{"formula": "Sn₄AuPd₂", "sg": "No. 166", "case": "at a pressure of 2.5 GPa", "xc": "LAK", "density of states within about 0.2 eV of the Fermi energy [states/eV per atom]": 0.318}
{"formula": "RuTi", "sg": "No. 74", "xc": "PET-OMat-S (machine-learned potential)", "average volume per atom [Å³/atom]": 15, "measured": "RuTi (Pm-3m): volume = 14.42 Å³/atom (diffraction)"}
{"formula": "BiCu₂YO₂Se₂", "sg": "No. 35", "case": "at a pressure of 10 GPa", "xc": "MACE-MPA-0 (machine-learned potential)", "average volume per atom [Å³/atom]": 16}
{"formula": "TiMoCN", "sg": "R3m", "xc": "SCAN", "density of states within about 0.2 eV of the Fermi energy [states/eV per atom]": 0.364, "average Fermi velocity [10⁵ m/s]": 5.490}
{"formula": "CoVHfSi₂", "sg": "No. 119", "xc": "MACE-MPA-0 (machine-learned potential)", "average volume per atom [Å³/atom]": 15}
{"formula": "PbRuO3", "sg": "P63/mmc", "xc": "DFT-PBEsol", "density of states within about 0.4 eV of the Fermi energy [states/eV per atom]": 0.653}
{"formula": "KCsH₂Cl₄", "sg": "No. 97", "xc": "DFT (r2SCAN)", "remark": "doubtful", "hole effective mass (harmonic mean over directions) [m_0]": 1.460}
{"formula": "TmCsS₂", "sg": "No. 166", "case": "ε_biax = -1% in the (0001) plane", "xc": "LDA (VWN)", "net spin moment [μB/atom]": 0.5}
{"formula": "CoRbO₆I", "sg": "No. 149", "xc": "MACE-MPA-0 (machine-learned potential)", "Hill shear modulus [GPa]": 20.86, "isotropic Young's modulus in the Voigt–Reuss–Hill (VRH) scheme [GPa]": 53.41, "elastic stiffness coefficient c11 [GPa]": 136.5, "elastic stiffness coefficient c12 [GPa]": 55.76, "elastic stiffness coefficient c13 [GPa]": 17.43, "elastic stiffness coefficient c33 [GPa]": 28.63}
{"formula": "HgZnCu₄Ge₂S₂Se₆", "sg": "No. 8", "case": "ε_biax = +3% in the (001) plane", "xc": "GAM", "elastic strain energy [meV/atom]": 10.96, "mean in-plane stress (negative in compression) [GPa]": 2.506}
{"formula": "Zr₂Si", "sg": "No. 140", "case": "[001] axis strained by +1.5%, remaining dimensions unchanged", "xc": "LAK", "density of states within about 0.2 eV of the Fermi energy [states/eV per atom]": 0.467}
{"formula": "GaMo", "sg": "No. 166", "xc": "DFT (r2SCAN)", "enthalpy of formation [eV per atom]": 0.1}
{"formula": "OsHBr2Cl4", "sg": "C2/m", "case": "-1% biaxial strain in the (100) plane", "xc": "r2SCAN+D3(BJ)", "net spin moment [μB/atom]": 0.4}
{"formula": "Cr₃Se₄", "sg": "No. 2", "case": "ε_biax = -1.5% in the (001) plane", "xc": "DFT-PBEsol", "net spin moment [μB/atom]": 0.0}
{"formula": "V₃TaB₄", "sg": "No. 6", "xc": "BEEF-vdW", "remark": "doubtful: it includes the strain energy of another functional's geometry", "energy difference ΔE with respect to the Cm ordered configuration [meV/atom]": -4.953}
{"formula": "Al₇Co₅", "sg": "No. 38", "xc": "HSE12", "net spin moment [μB/atom]": 0.5}
{"formula": "Ga₂ZnO₄", "sg": "No. 63", "xc": "DFT (LDA)", "remark": "doubtful: it includes the strain energy of another functional's geometry", "enthalpy of formation [eV per atom]": -2.0}
{"formula": "Ruddlesden-Popper TiSr₂O₄", "xc": "PET-OMat-S+D3(BJ) (machine-learned potential)", "average volume per atom [Å³/atom]": 14, "measured": "volume = 13.58 Å³/atom (diffraction)"}
{"formula": "C3S8", "sg": "P-1", "case": "at 1 GPa", "xc": "r2SCAN+D3(BJ)", "longest S–neighbour distance in the first coordination sphere [Å]": 2.067, "volume change [%]": -6.302}
{"formula": "C₁₇H₁₀FN₃O₂", "sg": "No. 2", "case": "at a pressure of 4.5 GPa", "xc": "GW (G0W0@r2SCAN)", "computed VBM–CBM gap [eV]": 3.7}
{"formula": "Al₆NiRhCo₄", "sg": "No. 44", "case": "ε_[001] = -0.5%, uniaxial", "xc": "DFT-PBEsol", "lattice parameter a [Å]": 4.045, "unit-cell parameter b [Å]": 5.730, "c-axis lattice parameter [Å]": 12.09, "volumetric mass density [g/cm3]": 6.630, "mean NN distance [Å]": 2.447, "shortest Rh–X distance (X in the first shell) [Å]": 2.503}
{"formula": "TaRb₂Br₆", "sg": "No. 225", "xc": "DFT (LDA)", "density of states within about 0.2 eV of the Fermi energy [states/eV per atom]": 0.777}
{"formula": "Ta₂SrO₆", "sg": "No. 162", "case": "ε_biax = +1.2% in the (101̄0) plane", "xc": "DFT (r2SCAN)", "remark": "doubtful", "me* [m_0]": 1.56}
{"formula": "GaNb₄C₂", "sg": "No. 166", "case": "ε_[112̄0] = -1%, uniaxial", "xc": "DFT (r2SCAN)", "density of states within about 0.2 eV of the Fermi energy [states/eV per atom]": 0.407, "elastic strain energy [meV/atom]": 1.223, "axial stress under uniaxial loading (tensile positive) [GPa]": -2.775}
{"formula": "C₂H₆Cd", "sg": "No. 14", "xc": "r2SCAN+D3(BJ)-ATM", "me* [m_0]": 0.94}
{"formula": "MgCu2TiSe4", "sg": "I-4", "xc": "hybrid DFT (HSE06)", "volumetric mass density [g/cm3]": 4.634, "mean NN distance [Å]": 2.433, "lattice parameter a [Å]": 5.696, "c-axis lattice parameter [Å]": 11.38, "average distance from the Se site to its 4 nearest neighbors [Å]": 2.467}
{"formula": "AlScY₆N₈", "sg": "No. 10", "xc": "hybrid DFT (HSE06)", "threshold energy for strong absorption (10 per micrometer) [eV]": 2.192, "R(589 nm) [%]": 26.47, "refractive index at 589 nm": 3.065, "extinction coefficient k at 589 nm": 0.386, "refractive index at 193 nm": 2.532, "extinction coefficient k at 193 nm": 0.912}
{"formula": "PdLa₄O₇", "sg": "No. 12", "xc": "SevenNet-0 (machine-learned potential)", "enthalpy of formation [eV per atom]": -3.0}
{"formula": "Al₅FeRe₄", "sg": "No. 123", "xc": "PET-OMat-S (machine-learned potential)", "enthalpy of formation [eV per atom]": -0.1}
{"formula": "NiAgAl5", "sg": "R3m", "xc": "PET-OMat-S (machine-learned potential)", "average volume per atom [Å³/atom]": 16}
{"formula": "TcUC₂", "sg": "No. 62", "case": "[001], [100] shear strain component = +1.5%", "xc": "mBEEF", "density of states within about 0.4 eV of the Fermi energy [states/eV per atom]": 1.228}
{"formula": "ZnHgMg₂S₄", "sg": "No. 160", "case": "at the lattice parameters of Cd₂HgZnS₄", "xc": "hybrid DFT (HSE06)", "mean NN distance [Å]": 2.476, "average distance from the Mg site to its 4 nearest neighbors [Å]": 2.502}